AlNO4 (space group I-4) | DFT (LDA) | atomic volume: 10 Å³/atom
AlGaCu (space group F-43m) | DFT-PBE | atomic volume: 16 Å³/atom
Nb4ZrC2N3 (space group R3m) | PET-MAD-S 1.6 (machine-learned potential) | atomic volume: 11 Å³/atom
AlLaO3 (space group P3m1) | AM05 | atomic volume: 13 Å³/atom [lab value: AlLaO3 (Pm-3m): volume 11.11 Å³/atom (diffraction)]
PbZnLa2Si2 (space group Imm2) | MACE-MPA-0 (machine-learned potential) (remark: doubtful: it relaxed to a cell whose proportions differ from the given one's by over 8%) | atomic volume: 25 Å³/atom
GeSc2Se2Te2 (space group P1) | DFT-PBEsol | atomic volume: 25 Å³/atom
ordered Mg0.25Zn0.75O (space group P3m1), -2.4% (0001) biaxial strain | rigid-ion Morse (force field) | atomic volume: 12 Å³/atom
Ti2LaKO6 (space group I-42m), +1% uniaxial deformation along [001] | PBEsol+U | atomic volume: 12 Å³/atom
BaS2 (space group I4/mmm) | r2SCAN+D3(BJ) | atomic volume: 28 Å³/atom [lab value: BaS2 (C2/c): volume 29.04 Å³/atom (diffraction)]
39R-SiC (space group R3m), -3% (11-20) biaxial strain | MACE-MPA-0 (machine-learned potential) | atomic volume: 10 Å³/atom [lab value: unstrained SiC (P3m1): volume 10.35 Å³/atom (diffraction)]
zincochromite (Cr2ZnO4) | MACE-MPA-0 (machine-learned potential) (remark: not the ground state) | atomic volume: 11 Å³/atom [lab value: volume 10.32 Å³/atom (298 K, diffraction)]
SnSiO4 (space group Cmmm), +2.4% biaxial strain in the (010) plane | RPBE | atomic volume: 11 Å³/atom
NiCo2Pt (space group P3m1) | DFT-PBEsol | atomic volume: 12 Å³/atom
ordered Ge0.3125Si0.6875 (space group Pm), -2% (010) biaxial strain | DFT-PBE | atomic volume: 21 Å³/atom
alpha-BeSO4 | DFT-r2SCAN | atomic volume: 12 Å³/atom [lab value: volume 11.59 Å³/atom (diffraction)]
Ni2FeMn (space group Pmmm), -3.6% uniaxial deformation along [001] | MEAM (force field) | atomic volume: 11 Å³/atom
ordered Ba0.5Sr0.5PtO3 (space group P-6m2) | MACE-MPA-0+D3(BJ) (machine-learned potential) | atomic volume: 15 Å³/atom
AlScO3 (space group R3c) | SevenNet-0 (machine-learned potential) | atomic volume: 10 Å³/atom [lab value: AlScO3 (Pnma): volume 9.30 Å³/atom (293 K, diffraction)]
MoHgNSb (space group P3m1) | DFT-PBE | atomic volume: 29 Å³/atom
ordered Cd0.5Zn0.5O (space group R3m), +1% uniaxial deformation along [0001] | DFT-PBE | atomic volume: 15 Å³/atom
HfSrO3 (space group Imma), +1% uniaxial deformation along [100] | PET-MAD-S 1.6 (machine-learned potential) | atomic volume: 14 Å³/atom
WThB4 (space group Cmmm) | DFT-PBEsol | atomic volume: 11 Å³/atom
TiMo2 (space group Fmmm), +1% uniaxial strain along [010] | EAM (force field) | atomic volume: 16 Å³/atom
WPdS4 (space group Imma) | DFT-PBEsol | atomic volume: 19 Å³/atom